First-principles data

DFT (PBEsol) predicts that WMo<sub>2</sub>C<sub>3</sub> (P-6m2, #187) has a frequency of the lowest Γ-point optical mode (negative values denote imaginary frequencies) of 169.7 cm-1.
SevenNet-0 (machine-learned potential) gives tetragonal Ba2HfRuO6 (P4/mmm, #123) (under biaxial strain of +1.6% in the (001) plane) (remark: not the ground state) an atomic volume of 14.5 Å³/atom.
r2SCAN meta-GGA predicts that In<sub>2</sub>PSb (P-4m2, #115) has a Hill-averaged shear modulus G<sub>H</sub> of 26.78 GPa, a VRH-averaged elastic modulus E of 68.85 GPa, a second-order elastic constant C<sub>11</sub> of 95.55 GPa, a second-order elastic constant C<sub>12</sub> of 23.75 GPa, a second-order elastic constant C<sub>13</sub> of 41.19 GPa and a second-order elastic constant C<sub>33</sub> of 78.17 GPa.
optB88-vdW predicts that InSbSe<sub>2</sub>Te (R3m, #160) (remark: doubtful: the gap is so narrow that the bands may be inverted) has an electron effective mass m* of 0.24 m0.
rigid-ion Morse (force field) predicts that BaSr<sub>2</sub>Zn<sub>3</sub>O<sub>6</sub> (C2, #5) has a frequency of the lowest Γ-point optical mode (negative values denote imaginary frequencies) of 73.95 cm-1.
DFT-LDA predicts that hcp tantalum metal has an atomic volume of 17.8 Å³/atom. In the lab, Ta (P-421m) shows a volume of 18.41 Å³/atom (diffraction).
PW91+SOC predicts that CuSiSb<sub>2</sub> (P4/mmm, #123) (remark: doubtful) has an average v<sub>F</sub> of 9.462 10⁵ m/s.
PBE+D3(BJ) predicts that SnPtS<sub>4</sub> (C2/m, #12) ((100) in-plane biaxial strain of -1%) has an a of 12.58 Å, a cell length b of 3.579 Å, a lattice constant c of 6.194 Å, a density of 6.022 g/cc, an average nearest-neighbor distance of 2.421 Å and a smallest first-neighbour distance of sulfur of 2.390 Å.